HfZr2TiN4 (space group C2/m), +2% uniaxial strain along [001] by r²SCAN → volume 11.5 Å³ per atom
HfTaPd2Si4 (space group Pm), -1% biaxial strain in the (100) plane by GGA-PBE → volume 15.9 Å³ per atom
NdOI (space group P4/nmm, #129) by MACE-MPA-0+D3(BJ) (machine-learned potential) → volume 24.6 Å³ per atom
K2Se (potassium selenide) (space group P6_3/mmc, #194) by GGA-PBEsol → volume 30.7 Å³ per atom [observed: K2Se (Fm-3m): volume 37.69 Å³/atom (diffraction)]
ZrTi3O8 (space group P-4m2, #115), +1.5% axial strain in the [001] direction by PET-MAD-S 1.6 (machine-learned potential) → volume 12.2 Å³ per atom
Cs2SnI6 (space group Fm-3m), +2% uniaxial strain along [001] by PET-OMAD-S+D3(BJ) (machine-learned potential) → volume 39.4 Å³ per atom [observed: unstrained Cs2SnI6 (Fm-3m): volume 43.67 Å³/atom (293 K, diffraction)]
LaLuAl2O6 (space group Imm2), -1% biaxial strain in the (100) plane by MACE-MPA-0 (machine-learned potential) → volume 10.5 Å³ per atom
Sn2ZrTiO6 (space group Pmm2, #25), +1.5% axial strain in the [010] direction by MACE-MPA-0 (machine-learned potential) → volume 14.9 Å³ per atom